Calculations on Ir2SbAsSe2 in P21 with N12 yield a computed energy gap of 0.95 eV.
With hybrid DFT (HSE06), we obtain for TiRh4Zn2Al in P4/mmm a near-Fermi-level density of states (DOS, window half-width ≈ 0.2 eV) of 0.164 states/eV per atom.
With DFT (r2SCAN), we obtain for In2MnZnF6 in Fm-3m a minimum optical phonon frequency ω_min at the Γ point (imaginary modes negative) of -39.34 cm⁻¹.
With GFN1-xTB (tight binding), we obtain for Al4NPAs2 in P-42m a volume of 18.9 A^3/atom.
Calculations on HgSnF6 in R-3 with AM05 yield a minimum optical phonon frequency ω_min at the Γ point (imaginary modes negative) of 75.66 cm⁻¹.
With DFT (r2SCAN), we obtain for Cs2BaMg2S4 in C2/m a minimum optical phonon frequency ω_min at the Γ point (imaginary modes negative) of 37.91 cm⁻¹, an average ε_∞ of 3.620 and an orientationally averaged refractive index in the long-wavelength limit of 1.903.
With GAM, we obtain for ordered AlP0.5Sb0.5 in P3m1 (4 GPa) a computed minimum vertical band gap of 0.476 eV.
Calculations on GeSbSe3 in R-3 with SevenNet-0+D3(BJ) (machine-learned potential) yield a volume of 25.7 A^3/atom.
With WC, we obtain for TaW3 in Cmcm a near-Fermi-level density of states (DOS, window half-width ≈ 0.2 eV) of 0.372 states/eV per atom.
Calculations on Pt6In2N in Fm-3m with hybrid DFT (HSE06) yield an E_f of -0.04 eV/atom.
Calculations on RbKMgCl4 in I4mm with DFT (r2SCAN) yield a CBM effective mass of 0.42 m₀.
With LAK, we obtain for Hf2GeN in P6_3/mmc (+2.4% (0001) biaxial strain) (remark: doubtful) an energy relative to the unstrained structure of 11.10 meV/atom.
With PET-OMat-S (machine-learned potential), we obtain for NbOsP in F-43m a G_VRH of 69.46 GPa, a Young's modulus E in the Hill approximation of 187.4 GPa, an elastic constant C11 of 275.9 GPa, an elastic constant C12 of 172.5 GPa, an elastic constant C44 of 84.66 GPa and a ν_H of 0.349.
Calculations on ordered Mg0.25Zn0.75Se0.5S0.25Te0.25 in Cm with PET-MAD-S 1.6 (machine-learned potential) yield a minimum optical phonon frequency ω_min at the Γ point (imaginary modes negative) of 69.78 cm⁻¹.
Calculations on θ-Al2Cu with DFT (r2SCAN) yield a near-Fermi-level density of states (DOS, window half-width ≈ 0.4 eV) of 0.319 states/eV per atom, an intraband plasma frequency ω_p (isotropic average) of 8.663 eV, an intraband plasma energy for polarisation parallel to the basal plane of 8.447 eV, an intraband plasma energy for polarisation parallel to the c axis of 9.081 eV, an orientation-averaged ρλ product of 7.958 10⁻¹⁶ Ω m² and a basal-plane ρλ of 8.615 10⁻¹⁶ Ω m².
Calculations on Sc4ZrHg in P4/mmm with DFT (r2SCAN) yield a near-Fermi-level density of states (DOS, window half-width ≈ 0.4 eV) of 1.324 states/eV per atom and a highest Gamma-point phonon wavenumber of the calculated cell of 219.4 cm⁻¹.
Calculations on TiMoRu3Co3 in P4mm with PET-OMat-S (machine-learned potential) (remark: without LO-TO splitting) yield a highest-frequency Γ mode without LO–TO splitting of 236 cm⁻¹.
With DFT (LDA), we obtain for ScInPbBr6 in P312 a CBM effective mass of 2.40 m₀.
Calculations on Hf3NbPd8 in Immm with PET-MAD-S 1.6 (machine-learned potential) (remark: without LO-TO splitting) yield a highest-frequency Γ mode without LO–TO splitting of 203 cm⁻¹.
Calculations on ordered In0.4Ga0.6As0.4Sb0.6 in Imm2 with DFT (PBEsol) yield a minimum optical phonon frequency ω_min at the Γ point (imaginary modes negative) of 34.76 cm⁻¹.
Calculations on PbSiGe2 in C2/m with hybrid DFT (HSE06) yield a near-Fermi-level density of states (DOS, window half-width ≈ 0.2 eV) of 0.025 states/eV per atom.
Calculations on SrScNiAs2 in I-4m2 with DFT (r2SCAN) yield a minimum optical phonon frequency ω_min at the Γ point (imaginary modes negative) of 86.92 cm⁻¹.
With rVV10, we obtain for Li2TeI6 in R-3 (remark: doubtful) a CBM effective mass of 0.89 m₀.
With DFT (PBEsol), we obtain for ordered In1.5Al0.5NAs in Cm a volume of 21.3 A^3/atom.
With PET-OMAD-S (machine-learned potential), we obtain for Sr2Mg4Bi3Sb in Amm2 a volume of 29.7 A^3/atom.
With MACE-MPA-0 (machine-learned potential), we obtain for ordered Zn0.5Cd1.5As2O7 in C2 a volume of 13.9 A^3/atom.
Calculations on Ti8PbGe3 in Imm2 (7.5 GPa) with PET-MAD-S 1.6 (machine-learned potential) (remark: without LO-TO splitting) yield a highest-frequency Γ mode without LO–TO splitting of 329 cm⁻¹.
Calculations on NbRh in P2/m with DFT (PBEsol) yield a volume of 15.4 A^3/atom. Experimentally, NbRh (P4/mmm) has a volume of 15.38 Å³/atom (diffraction).
With DFT (LDA), we obtain for LaHgAsO in P4/nmm a minimum optical phonon frequency ω_min at the Γ point (imaginary modes negative) of 39.56 cm⁻¹.
Calculations on BiAsSeTe2 in R-3m (in the BiSbSeTe2 lattice) with r2SCAN+rVV10 yield a computed minimum vertical band gap of 0.402 eV.
With DFT (PBEsol), we obtain for KNa2POS3 in Cm (at 1.5 GPa) (remark: doubtful: it relaxed to a cell whose proportions differ from the given one's by over 8%; without LO-TO splitting) a highest-frequency Γ mode without LO–TO splitting of 987 cm⁻¹.
With DFT (PBEsol), we obtain for PdAg3 in Pm-3m a volume of 16.1 A^3/atom.